Calculations on BeZnSn2Sb3P in P1 with r²SCAN yield a theoretical E_gap of 0.3 eV. With PBEsol, we obtain for SrCdNBr in R-3m a theoretical E_gap of 1.1 eV. Calculations on Li2TiO3 (lithium metatitanate) in Cmmm with HSE06 yield a theoretical E_gap of 3.7 eV. With evGW0@PBEsol, we obtain for hafnium tin oxide (HfSnO4) in I41/a a theoretical E_gap of 4.9 eV. With r²SCAN, we obtain for Ba4AsTe2I in I4/mmm a theoretical E_gap of 1.0 eV. With DD-RSH-CAM, we obtain for ordered Ga0.4Al0.6P0.4Sb0.6 in R3m (at a pressure of 6 GPa) a theoretical E_gap of 0.9 eV. Experimentally, TiO2 (I41/amd) has a band gap of 3.4 eV. Calculations on baddeleyite-type TiO2 in P21/c with HSE06 yield a theoretical E_gap of 3.8 eV. Calculations on Ba4HfGe3O12 in P4/mmm with evGW0@r²SCAN yield a theoretical E_gap of 3.7 eV. Calculations on W2GaC in P63/mmc (at 6 GPa) with HSE06 yield a theoretical E_gap of 0.0 eV. As measured, Nb2O5 (U3O8 type) has a band gap of 3.3 eV. With DD-RSH-CAM, we obtain for Nb2O5 (niobium(V) oxide) in Pmmn a theoretical E_gap of 4.6 eV. Calculations on cadmium zinc telluride (Cd2ZnTe3) in P3m1 with OFR2 yield a theoretical E_gap of 0.9 eV. Calculations on NbAu3 intermetallic in P63/mmc with rMS-RPBEl yield a theoretical E_gap of 0.0 eV.